{"compound": "BaO8Pd4", "space_group": "R-3m", "system": "on the lattice of BaNi4O8", "method": "PBEsol+DMFT", "mass enhancement of the quasiparticles": 1.938}
{"compound": "CoMnTi6", "space_group": "Fmmm", "method": "DFT-r2SCAN", "density of states within about 0.4 eV of the Fermi level [states/eV per atom]": 1.155}
{"compound": "Ta2O5", "space_group": "C2/m", "system": "+1.6% uniaxial strain along [001]", "method": "DFT-HSE06", "longest distance from Ta to its first shell of neighbours [Å]": 2.067, "mean transverse strain [%]": -0.326}
{"compound": "CuY", "space_group": "Cmcm", "system": "on the lattice of YAu", "method": "DFT-r2SCAN", "density of states within about 0.2 eV of the Fermi level [states/eV per atom]": 0.803, "mean Fermi velocity [10⁵ m/s]": 3.173, "shear modulus (Hill average) [GPa]": 11.80, "Young's modulus (Hill average) [GPa]": 32.39, "Poisson's ratio (Hill average)": 0.372, "longitudinal speed of sound in a polycrystal [km/s]": 3.303, "experiment": "unstrained CuY (Pm-3m): Poisson's ratio = 0.3 (from measured elastic constants)"}
{"compound": "Ge4Ni3Sr2Zn", "space_group": "P-4m2", "system": "on the lattice of Sr2Pt3ZnGe4", "method": "HSE12", "density of states within about 0.2 eV of the Fermi level [states/eV per atom]": 0.308}
{"compound": "Cd2SSeTe6Zn6", "space_group": "Cm", "method": "DFT-r2SCAN", "volume [Å³ per atom]": 28}
{"compound": "SrAg2Se2", "space_group": "C2/c", "method": "DFT (LDA)", "remark": "doubtful: it includes the strain energy of another functional's geometry", "formation energy [eV per atom]": -0.8}
{"compound": "Fr2H4Ni", "space_group": "I4/mmm", "method": "DFT-HSE06", "calculated smallest direct gap [eV]": 2.664, "shear modulus (Hill average) [GPa]": 5.14, "Young's modulus (Hill average) [GPa]": 13.52, "elastic constant C11 [GPa]": 16.46, "elastic constant C12 [GPa]": 9.34, "elastic constant C13 [GPa]": 8.30}
{"compound": "Co8Ga4Mn3Ti", "space_group": "Pm-3m", "method": "DFT-r2SCAN", "formation energy [eV per atom]": -0.3}
{"compound": "MgS5Se3Zn7", "space_group": "P3m1", "method": "SevenNet-0 (machine-learned potential)", "volume [Å³ per atom]": 22}
{"compound": "MnFe3", "space_group": "Pmma", "system": "+1.5% uniaxial strain along [100]", "method": "DFT-PBEsol", "density of states within about 0.2 eV of the Fermi level [states/eV per atom]": 1.143, "spin polarisation near the Fermi level [%]": 47.96, "largest spin moment on one atom [μB]": 2.207, "energy relative to the unstrained cell [meV/atom]": 2.210, "uniaxial stress, positive in tension [GPa]": 4.309}
{"compound": "MnCoP", "space_group": "P-62m", "system": "on the lattice of MnRhP", "method": "DFT-r2SCAN", "transverse speed of sound in a polycrystal [km/s]": 2.853, "elastic Debye temperature [K]": 392.6}